Simulation summary

DFT-PBEsol run on hexagonal Na3Bi in P63/mmc finished: formation enthalpy = -0.38 eV/atom [lab value: formation enthalpy = -180 kJ/mol, or -0.46 eV/atom (powder, experimental enthalpy quoted from thermochemical tables)]
DFT-PBEsol run on Ba2GeSe2TeS in Pm finished: formation enthalpy = -1.31 eV/atom
DFT (LDA) run on RbC8 in P6/mmm (remark: doubtful: it includes the strain energy of another functional's geometry) finished: formation enthalpy = 0.06 eV/atom [lab value: RbC8 (Fddd): formation enthalpy = -48.5 kJ/mol (from graphite and excess metal)]
DFT-PBEsol run on FeMnB₂ in Pmn2₁, orthorhombic finished: formation enthalpy = -0.51 eV/atom
DFT-r2SCAN run on InGaO₃ in R32, rhombohedral finished: formation enthalpy = -1.93 eV/atom
DFT-r2SCAN run on MgZn3Cd2O6 in Cm (remark: doubtful: it includes the strain energy of another functional's geometry) finished: formation enthalpy = -1.69 eV/atom
PET-OMAD-S (machine-learned potential) run on SnGe4SiN8 in Pm finished: formation enthalpy = -0.25 eV/atom
DFT-PBE run on GeSiN₂O in Cm, monoclinic finished: formation enthalpy = -1.08 eV/atom
DFT-PBEsol run on SnSi5C4Ge2 in P3m1 finished: formation enthalpy = 0.33 eV/atom
LAK run on Sn₂Si₄C₅Ge in Cm, monoclinic (remark: doubtful: it includes the strain energy of another functional's geometry) finished: formation enthalpy = 0.36 eV/atom
DFT-PBE run on Ga₂InScO₆ in Cm, monoclinic (remark: doubtful: it includes the strain energy of another functional's geometry) finished: formation enthalpy = -2.12 eV/atom
PET-OMat-S (machine-learned potential) run on SnSTe in P3m1, trigonal, isolated sheet, 1 layer (remark: doubtful: it includes the strain energy of another functional's geometry) finished: formation enthalpy = -0.15 eV/atom
DFT-r2SCAN run on Al₃CuNi in P3̄m1, trigonal finished: formation enthalpy = -0.45 eV/atom
MACE-MPA-0 (machine-learned potential) run on anatase-type zirconium(IV) oxide finished: formation enthalpy = -3.51 eV/atom [lab value: ZrO2 (phase not stated): formation enthalpy = -1100.6 kJ/mol (298 K)]
SevenNet-l3i5 (machine-learned potential) run on InScY₂N₄ in C2/m, monoclinic finished: formation enthalpy = -1.27 eV/atom
DFT-PBEsol run on Mg₆As₂PBr₃ in R32, rhombohedral finished: formation enthalpy = -0.78 eV/atom
DFT-PBEsol run on ordered Hf₀.₅Zr₀.₅O₂ in Pmmn, orthorhombic finished: formation enthalpy = -3.57 eV/atom
DFT-PBEsol run on GeSi9 in R3m finished: formation enthalpy = 0.01 eV/atom
DFT-PBEsol run on Nb₈C₅N in Cmmm, orthorhombic (remark: doubtful: it includes the strain energy of another functional's geometry) finished: formation enthalpy = -0.69 eV/atom
DFT-r2SCAN run on AlFeLa₂O₆ in R3̄, rhombohedral (remark: not the ground state; doubtful: it includes the strain energy of another functional's geometry) finished: formation enthalpy = -3.17 eV/atom
DFT-PBEsol run on rhombohedral Ca3SiO5 in R3m finished: formation enthalpy = -3.10 eV/atom [lab value: formation enthalpy = -2929 kJ/mol (hatrurite, 298 K)]
PET-OMAD-S (machine-learned potential) run on barium monosilicide in Cmcm, orthorhombic finished: formation enthalpy = -0.46 eV/atom [lab value: formation enthalpy = -100.2 kJ/mol (powder, Knudsen effusion vapour pressures)]
rev-vdW-DF2 run on ZrHfBr5Cl in Cm finished: formation enthalpy = -1.67 eV/atom
SevenNet-0 (machine-learned potential) run on aluminium nitride finished: formation enthalpy = -1.45 eV/atom [lab value: formation enthalpy = -318 kJ/mol (298.15 K)]